Simulation summary

Calculations on RbSeO4F (#2) with SevenNet-l3i5 (machine-learned potential) yield a volume of 18.5 Å³ per atom.

Calculations on HfY5N6 (#12) (under an applied pressure of 15 GPa) with r2SCAN yield a density of states within about 0.4 eV of the Fermi energy of 0.113 states/eV per atom.

Calculations on Bi2ZnZr6 (#189) with LDA (remark: doubtful: it includes the strain energy of another functional's geometry) yield a formation enthalpy of -0.35 eV/atom.

With LDA, we obtain for UPt2Al3 (P6/mmm) (remark: not the ground state; without LO-TO splitting) a highest optical phonon frequency at Γ of 495 cm^-1.

Calculations on Zr3S2Se2Te2 (#164) (ε_biax = -2% in the (0001) plane) with r2SCAN+D3(BJ) yield a density of states within about 0.2 eV of the Fermi energy of 0.203 states/eV per atom, a total energy per atom referenced to zero strain of 8.241 meV atom⁻¹ and a ⟨σ_∥⟩ (tension positive) of -2.642 GPa.

With LDA, we obtain for MgBa2S2Br2 (#139) (ε_biax = +2.4% in the (001) plane) a volume of 28.4 Å³ per atom.

Calculations on ReMoTe4 (#187) (under an applied pressure of 6 GPa) with LDA yield a volume of 21.3 Å³ per atom.

Calculations on Ni3Hf (#59) with r2SCAN yield a mass per unit volume of 11.59 g/cm3, a mean nearest-neighbor separation of 2.510 Å, an a-axis lattice constant of 4.138 Å, a b of 5.201 Å, a lattice constant c of 4.721 Å and a ⟨d_NN⟩ (Hf site, 12-fold coordination) of 2.656 Å.

With MACE-MPA-0 (machine-learned potential), we obtain for Ga4Ni2CoCa (#166) (ε_biax = -0.75% in the (10-10) plane) a total energy per atom referenced to zero strain of 0.735 meV atom⁻¹ and a ⟨σ_∥⟩ (tension positive) of -0.986 GPa.

Calculations on Ta2NbSiC4 (#156) with LAK yield a density of states within about 0.2 eV of the Fermi energy of 0.234 states/eV per atom.

With r2SCAN, we obtain for NaSbS2 (#123) a volume of 21.3 Å³ per atom. In the lab, NaSbS2 (P-1) shows a volume of 23.95 Å³/atom (diffraction).

With PBEsol, we obtain for Zn4CoY (#216) (under an applied pressure of 7.5 GPa) a theoretical bandgap energy of 0.37 eV.

With PBEsol, we obtain for Sn2ZrFe2 (#139) (remark: doubtful) a density of states within about 0.2 eV of the Fermi energy of 0.787 states/eV per atom.

Calculations on Al3Cu6NbTi2 (#123) ((001) plane strained biaxially by -1.5%, remaining dimensions unchanged) with HSE06 yield a magnetization M of 0.20 μB/atom.

Calculations on Y2SrS3 (#71) with r2SCAN-L yield a formation enthalpy of -2.20 eV/atom.

Calculations on LiCu2TaSeS3 (Imm2) with AM05 (remark: doubtful: it includes the strain energy of another functional's geometry) yield an energy relative to the ordered Cm structure of 1.521 meV atom⁻¹.